First-principles data

1. hexagonal delafossite CuScO2: GW (G₀W₀@PBE) calculated band gap E_g 3.49 eV [experiment: CuScO2 (phase not stated): band gap = 3.5 eV]
2. orthorhombic Ga4As3Sb (Amm2): GFN1-xTB (tight binding) polycrystalline shear modulus in the Voigt-Reuss-Hill approximation 26.44 GPa, VRH Young's modulus 68.50 GPa, Poisson's ratio (Voigt–Reuss–Hill average) 0.296, H_V (empirical estimate) 3.992 GPa, longitudinal sound speed in the polycrystalline material 4.216 km/s, polycrystalline transverse sound velocity 2.272 km/s
3. VTe2, 2D form: r2SCAN net magnetization 0.33 μB/atom
4. monoclinic Te (C2/m): PET-MAD-S 1.6 (machine-learned potential) (remark: doubtful: it relaxed to a cell whose proportions differ from the given one's by over 8%) volume 32.5 Å³/atom [experiment: Te (P3121): volume = 34.00 Å³/atom (diffraction)]